Q: What does r²SCAN give for Hf6Ru5Ir (Immm)?
A: The computed band gap with spin-orbit coupling is 0.00 eV.

Task: estimate the r²SCAN+U result for tetragonal MnGaMoO6 (P42nm, tetragonal).
Answer: electron mass (in the ab plane) 2.4 m_e and electron mass (along c) 4.3 m_e

Q: What does HSE06 give for monoclinic FeSi (P21/c, monoclinic)?
A: The computed band gap is 0.00 eV.
When FeSi (B20, P213) is measured, the band gap is 0.06 eV (approximate value).

Task: estimate the r²SCAN result for monoclinic Sc3Zr2S8 (C2/m, monoclinic).
Answer: absorption of a small sphere in water (400 to 700 nm) 6.2 μm²/μm³ and absorption of a small sphere in water (700 to 1350 nm) 3.7 μm²/μm³

Task: estimate the r²SCAN+rVV10 result for orthorhombic SrPrCuSe3 (Pnma, orthorhombic).
Answer: volume 25.6 Å³ per atom

Task: estimate the r²SCAN result for Cu2ZnGeSe4 (I-4).
Answer: gap slope with pressure 50.9 meV/GPa, computed gap slope with log volume -3.46 eV, computed least direct gap slope with log volume -3.46 eV and hydrostatic bulk modulus 67.9 GPa

Task: estimate the r²SCAN result for trigonal Ir2PdZn6 (P-31m, trigonal).
Answer: resistivity times mean free path along worst axis 15.1 ×10⁻¹⁶ Ω m²

Task: estimate the r²SCAN+U result for tetragonal Ba2MnTaO6 (I4/mmm, tetragonal).
Answer: mean electron effective mass 0.54 electron masses

Q: What does r²SCAN give for orthorhombic Mg2Pd3Au3 (Pmmm, orthorhombic)?
A: The volume is 16.1 Å³ per atom.

Q: What does HSE06 give for alpha-Na3SbS4?
A: The computed band gap is 3.12 eV.

Q: What does r²SCAN give for monoclinic BaMg3(P2O7)2 (P21/c, monoclinic)?
A: The mean electron effective mass is 0.51 electron masses.

Q: What does r²SCAN shifted to the HSE06 gap give for monoclinic LiAgBi2S4 (P2/m, monoclinic)?
A: The refractive index at long wavelengths is 3.41, the electronic permittivity is 11.6, the refractive index at 589 nm is 4.23, the birefringence at long wavelengths is 0.162, the birefringence at 589 nm is 0.379 and the onset of direct absorption at 1 per μm is 1.97 eV.

Task: estimate the r²SCAN+rVV10 result for hexagonal SrAgSb (P63/mmc, hexagonal).
Answer: volume 28.0 Å³ per atom
In the lab, SrAgSb (P63/mmc) shows a volume of 27.93 Å³/atom (diffraction).

Task: estimate the HSE06 result for monoclinic Sb2AsS2 (C2/m, monoclinic).
Answer: computed least direct gap 0.84 eV, computed band gap with spin-orbit coupling 0.59 eV and computed least direct gap with spin-orbit coupling 0.73 eV

Task: estimate the r²SCAN result for monoclinic Na3ReO4(OH)2 (P21/m, monoclinic).
Answer: hole mass (along b) 14 m_e, hole mass (at 6° from [10−1]) 18 m_e and hole mass (at 7° from [101]) 28 m_e

Q: What does r²SCAN give for tetragonal Hf2Ni9Cu (P4/mmm, tetragonal)?
A: The mean Bader charge (Hf) is 1.59 e, the mean Bader charge (Ni) is -0.36 e and the mean Bader charge (Cu) is 0.02 e.